Simulation summary

ordered Ga0.5Al0.5P0.5Sb0.5, slab cut parallel to the (11-20) plane, about 8 Å thick, orientation given in the ordered crystal's axes, with nitrogen in place of the outermost antimony
functional: HSE06@PBE
calculated electronic band gap: 2.00 eV

ReSTe (space group R3m)
functional: DFT (LDA)
DOS within ~0.2 eV of EF: 0.803 states/eV per atom
average band velocity magnitude at EF: 2.966 10⁵ m/s

ordered Cd0.5Mg0.5Se (space group Pmc21)
functional: PET-OMat-S (machine-learned potential)
cell volume per atom: 28.4 A^3/atom

ordered GaTe0.5Se0.5 (space group P3m1), two-dimensional crystal, layer count 1
functional: HSE06@PBE
remark: doubtful
ionization energy: 5.81 eV

NbAs2 (110) surface (space group I4/mmm), 9.6 Å thick layer
functional: DFT-r2SCAN
remark: doubtful: it includes the strain energy of another functional's geometry
specific surface energy: 0.66 J m-2

BaPSe3 (010) surface (space group P21/c), 4.1 Å thick layer
functional: DFT-PBEsol
calculated electronic band gap: 0.00 eV

PbF4 (space group I4/mmm)
functional: PBE+D3
conduction-band effective mass: 0.66 m_0

Ge2STe (space group Cm), (010) surface, 4.0 Å film
functional: HSE06@PBE
ionization energy: 5.16 eV

chalcopyrite MgSiAs2
functional: DFT-r2SCAN
density: 3.592 g/cc
average nearest-neighbor distance: 2.424 Å
unit-cell parameter a: 5.911 Å
unit cell dimension c: 10.70 Å
mean Si–neighbor distance (4 nearest neighbors): 2.360 Å
observed: a = 5.908, c = 10.6 Å

rock-salt BaS (space group Fm-3m), P substituting for S, 1 in 16
functional: DFT-PBE
remark: doubtful: it includes the strain energy of another functional's geometry
substitution energy E_sub: 3.26 eV

Sc3Ta3Al2N2 (space group Amm2), In substituting for Al (11-fold site), 1 in 6
functional: DFT-PBEsol
unit-cell parameter a: 8.648 Å
b: 3.244 Å
unit cell dimension c: 11.05 Å
average distance from the impurity site to the 11 nearest atoms: 2.990 Å
relative change in mean atomic volume: 0.886 %

CdHgTe2 (space group P-4m2)
functional: DFT-PBEsol
maximum phonon frequency at Γ (simulation cell): 147.2 cm-1
E_mix (ref. HgTe and CdTe, both F-43m): 4.624 meV atom⁻¹

KI (space group Immm), Te substituting for I, under -2.25% of biaxial strain in the (110) plane, 1 in 16
functional: DFT-PBEsol
unit-cell parameter a: 4.849 Å
b: 5.055 Å
unit cell dimension c: 6.857 Å
average distance from the impurity site to the 6 nearest atoms: 3.502 Å
relative change in mean atomic volume: 0.592 %

ordered Hf0.5Zr0.5N (11-20) surface (space group P-6m2), 7.9 Å thick layer
functional: DFT-r2SCAN
calculated electronic band gap: 0.00 eV

GaAs, neutral As vacancy (V_As), arsenic-rich, 32 atoms/cell
functional: DFT-r2SCAN
remark: doubtful: it includes the strain energy of another functional's geometry
formation energy E_f: 4.14 eV

Ni4PtFe5 (space group Pmmm)
functional: DFT-PBE
bulk modulus B0: 190 GPa

GaSb (110) surface, 13.2 Å thick layer
functional: DFT-PBE
average nearest-neighbor distance: 2.681 Å
distance between the top and bottom atomic planes of the slab: 11.55 Å
minimum atomic pair distance r_min: 2.665 Å

ordered Si0.5Ge0.25Sn0.25 (11-20) surface (space group R3m), H-capped slab of thickness 8.2 Å
functional: DFT-PBE
ionization energy: 4.62 eV

Ni4FeRu3 (space group R-3m)
functional: DFT-PBE
DOS within ~0.4 eV of EF: 1.451 states/eV per atom
spin polarization near the Fermi level: -12.45 %
maximum local spin moment: 2.552 μB

Zn5V4 (space group I4/mmm), In substitutional on Zn (In_Zn) (8-fold site), doped with 6.67% indium
functional: vdW-DF2
remark: doubtful: the average over energy may be far from the value at the Fermi level itself, and can even change the other way
DOS within ~0.4 eV of EF: 0.633 states/eV per atom

hexagonal CdS, Bi substitutional on S (Bi_S), 1 out of 18
functional: PBE0
remark: doubtful
calculated largest spacing between adjacent energy levels near the Fermi level: 1.210 eV
observed: undoped CdS (greenockite, P63mc): band gap = 2.4 eV

WTaSSe3 (space group P3m1), Sb substitutional on W (Sb_W), 1 out of 4
functional: rVV10
unit-cell parameter a: 3.493 Å
unit cell dimension c: 12.58 Å
average distance from the impurity site to the 6 nearest atoms: 2.708 Å
relative change in mean atomic volume: 4.087 %

fcc Co (111) surface, 10.0 Å thick layer
functional: WC
workfunction: 4.07 eV
observed: Co (fcc, Fm-3m): work function = 5 eV

MgSnSTe (space group R3m), (11-20) surface, 10.1 Å film
functional: SevenNet-l3i5 (machine-learned potential)
specific surface energy: 0.32 J m-2